Calculated properties

HSE06 gives Ho2MgGeO6 [No. 14] a formation energy from the elements of -3.00 eV/atom.
r2SCAN gives the titanium tantalum gallium carbide Ti4Ta2Ga3C4 [No. 187] a formation energy from the elements of -0.80 eV/atom.
r²SCAN+U+rVV10 predicts that CuGeSiO5 [No. 11] has a formation energy from the elements of -2.02 eV/atom.
r2SCAN predicts that Na2CdGeO4 [No. 121] has a formation energy from the elements of -1.74 eV/atom.
r²SCAN+rVV10 gives the sodium lithium magnesium oxide Na6Li6MgO7 [No. 148] a formation energy from the elements of -1.58 eV/atom.
r2SCAN gives the sodium nickel germanide NaNi2Ge2 [No. 121] a formation energy from the elements of -0.18 eV/atom.
r2SCAN predicts that Ti5Au4 [I4/mmm] has a formation energy from the elements of -0.42 eV/atom.
r2SCAN gives Zn5O4S [No. 82] a formation energy from the elements of -1.46 eV/atom.
r2SCAN predicts that the lanthanum lutetium antimonide LaLuSb [No. 139] has a formation energy from the elements of -0.97 eV/atom.
r2SCAN predicts that intermetallic TaCoNi2 [No. 63] has a formation energy from the elements of -0.26 eV/atom.
r2SCAN predicts that half-Heusler VCoSb has a formation energy from the elements of -0.18 eV/atom.
r²SCAN+rVV10 gives the beryllium hafnium titanium telluride Be18Hf18TiTe18 [No. 25] a formation energy from the elements of -0.62 eV/atom.
r²SCAN+rVV10 predicts that K3SbO4 [P2/c] has a formation energy from the elements of -1.76 eV/atom.
r2SCAN gives the tantalum silicide Ta20Si13 [No. 15] a formation energy from the elements of -0.62 eV/atom.
r²SCAN+rVV10 gives the molybdenum nitride Mo3N4 [No. 166] a formation energy from the elements of -0.54 eV/atom.
r2SCAN gives the gallium aluminum nitride GaAl7N8 [No. 8] a formation energy from the elements of -1.51 eV/atom.
r²SCAN+U gives the bismuth iron oxide BiFe2O5 [No. 55] a formation energy from the elements of -1.46 eV/atom.
r2SCAN gives YFe3Si2 [P6/mmm] a formation energy from the elements of -0.46 eV/atom.
r2SCAN gives RhIn3 [P42/mnm] a formation energy from the elements of -0.39 eV/atom.
r²SCAN+rVV10 gives cubic BaCl2 [Fm-3m] a formation energy from the elements of -3.01 eV/atom. Experimentally, BaCl2 (α, Pnma) has a formation enthalpy of -858.6 kJ/mol (298.15 K, solution calorimetry).
r2SCAN predicts that the thorium germanide ThGe [No. 194] has a formation energy from the elements of -0.87 eV/atom.
r2SCAN predicts that Re5CN2 [No. 187] has a formation energy from the elements of 0.12 eV/atom.
r2SCAN gives CuTi27N26 [Fm-3m] (no spin) a formation energy from the elements of -1.82 eV/atom.
HSEsol predicts that In32Sb2Te15S31 [No. 6] has a formation energy from the elements of -0.53 eV/atom.
r2SCAN gives Hf3TiO2N4 [No. 73] a formation energy from the elements of -2.35 eV/atom.
r2SCAN gives intermetallic YPd3Be2 [No. 191] a formation energy from the elements of -0.71 eV/atom.
r2SCAN gives the sodium tin selenide Na2SnSe2 [No. 13] a formation energy from the elements of -0.88 eV/atom.
r2SCAN gives Heusler Co2TaAl (no spin) a formation energy from the elements of -0.33 eV/atom.
r2SCAN predicts that BaHfSi3O9 [No. 150] has a formation energy from the elements of -3.24 eV/atom.
HSE06 predicts that the magnesium cobalt titanium oxide MgCoTi2O6 [No. 146] has a formation energy from the elements of -2.82 eV/atom.
HSE06 gives the tungsten oxide WO3 [No. 57] a formation energy from the elements of -2.12 eV/atom. Experiment gives WO3 (P21/c) a formation enthalpy of -842.9 kJ/mol, or -2.184 eV/atom.
r2SCAN gives AlTiO3F [No. 84] a formation energy from the elements of -3.38 eV/atom.